At the PET-MAD-S 1.6+D3(BJ) (machine-learned potential) level, monoclinic Ba2CN2Br2 (space group C2/m) (-0.5% biaxial strain in the (001) plane) shows an average volume per atom of 26 Å³ per atom.

According to HSE06 hybrid DFT, orthorhombic Nb5In3 (space group Cmmm) (remark: without LO-TO splitting) has a top zone-centre optical mode of 247 1/cm.

At the TASK level, trigonal CdHgZnSe3 (space group P3m1) shows an electron effective mass m* of 0.10 m_0.

At the DFT (PBEsol) level, cubic BAs (space group F-43m) (-1% biaxial strain in the (110) plane) shows a ΔE vs. the undeformed cell of 3.153 meV per atom and an avg. in-plane stress (+ = tension) of -3.699 GPa.

At the optB88-vdW level, monoclinic NaLi3Be2TeS3 (space group Cm) (remark: doubtful: it includes the strain energy of another functional's geometry) shows an enthalpy of formation of -1.2 eV/atom.

According to HISS, Pb2ZrTiO6 (space group Cm) (-4.5% biaxial strain in the (010) plane) has a softest optical mode frequency at q = 0 (negative if unstable) of 15.89 1/cm.

According to DFT (PBEsol), ZnHfO3 (space group Amm2) has an average volume per atom of 17 Å³ per atom.

According to AK13, trigonal LuAlWO6 (space group P312) has a calculated lowest direct band-gap energy E_dir of 3.569 eV.

According to r2SCAN meta-GGA, monoclinic Ca2SnPtO6 (space group C2/m) has a speed of sound (longitudinal, polycrystalline) of 6.208 km s⁻¹, an aggregate shear-wave velocity V_S of 3.393 km s⁻¹ and a Debye temperature from elastic constants of 493.4 K.

At the vdW-DF3-opt1 level, wurtzite-stannite MgCu2SiSe4 (+6.75% shear strain between [010] and [100]) shows a calculated energy band gap of 0.8 eV.

According to PET-OMat-S (machine-learned potential), BaMgZrSe4 (space group P4/nbm) (+2.4% biaxial strain in the (001) plane) (remark: without LO-TO splitting) has a top zone-centre optical mode of 323 1/cm.

At the r2SCAN meta-GGA level, Hg6SeTe5 (space group P-4m2) shows an average volume per atom of 35 Å³ per atom.

According to DFT (PBEsol), monoclinic Ga2SSe2 (space group Cm) (remark: doubtful) has a total (electronic + ionic) dielectric constant of 11.

At the r2SCAN meta-GGA level, orthorhombic Y2WN4 (space group Fddd) shows a directionally averaged hole effective mass (harmonic mean) of 1.456 m_0.

According to r2SCAN meta-GGA, K3Ca2F7 (space group I4/mmm) has an average volume per atom of 18 Å³ per atom.

Experimentally, YGa (Cmcm) has a volume of 23.79 Å³/atom (diffraction). At the DFT-LDA level, orthorhombic YGa (space group Cmcm) shows an average volume per atom of 22 Å³ per atom.

According to HSE06 hybrid DFT, Gd2Si2O7 (space group C2/m) (remark: without LO-TO splitting) has a top zone-centre optical mode of 1071 1/cm.

According to DFT-LDA, tetragonal Cs2CaCdBi2 (space group P-4m2) has a calculated lowest direct band-gap energy E_dir of 0.273 eV.

According to r2SCAN meta-GGA, orthorhombic BaPdSi2Ge (space group Fmm2) has a D(E) averaged from about 0.4 eV below to about 0.4 eV above E_F of 0.327 states/eV per atom, a highest Γ-point phonon frequency of the simulation cell of 330.4 1/cm and a ΔE_mix vs. I4mm BaPdSi3 and I4mm BaPdGe3 of 4.779 meV per atom.

According to DD-RSH-CAM, tetragonal NaCa2AsO (space group P4/mmm) has a calculated energy band gap of 1.9 eV.

According to DFT (PBEsol), trigonal SrMg2N2 (space group P-3m1) has a stiffness matrix element C33 of 187.1 GPa, a stiffness matrix element C44 of 85.01 GPa, an isotropic Poisson ratio (VRH) of 0.201, a speed of sound (longitudinal, polycrystalline) of 7.224 km s⁻¹, an aggregate shear-wave velocity V_S of 4.420 km s⁻¹ and a Debye temperature from elastic constants of 599.2 K.

At the DFT (PBEsol) level, hexagonal ZrNbGaC (space group P63mc) shows a resistivity ρ at 300 K of 24 μΩ·cm.

At the r2SCAN meta-GGA level, tetragonal TiRhAl5 (space group P4/mmm) shows a softest optical mode frequency at q = 0 (negative if unstable) of 169.0 1/cm.

At the DFT (PBEsol) level, Eu2PdCuP2 (space group P-6m2) shows an enthalpy of formation of -1.1 eV/atom.

According to r2SCAN+SOC, L12 Pt3Ag (space group Pm-3m) has a D(E) averaged from about 0.2 eV below to about 0.2 eV above E_F of 0.939 states/eV per atom.

According to r2SCAN+rVV10, zinc-blende BeSe has an enthalpy of formation of -0.9 eV/atom.

According to r2SCAN meta-GGA, tetragonal Cs5CuO2Te (space group P4/mmm) (at 1.5 GPa) has a calculated energy band gap of 1.0 eV.

According to r2SCAN+rVV10, tetragonal Cs2ThBr5I (space group I4mm) (remark: doubtful) has a directionally averaged hole effective mass (harmonic mean) of 1.272 m_0.

At the r2SCAN+rVV10 level, Ge3Bi2Se2Te4 (space group R3m) (remark: without LO-TO splitting) shows a top zone-centre optical mode of 190 1/cm.

At the AM05 level, orthorhombic Cu2HgSnSe2Te2 (space group Fmm2) (remark: doubtful: it includes the strain energy of another functional's geometry) shows an enthalpy of formation of -0.2 eV/atom.

According to DFT (PBEsol), tetragonal AgHg2InS4 (space group I-42m) (+3% uniaxial strain along [001], other dimensions held) has a softest optical mode frequency at q = 0 (negative if unstable) of 31.81 1/cm.

According to r2SCAN meta-GGA, tetragonal CsKMg2As2 (space group P4mm) has a calculated energy band gap of 1.5 eV.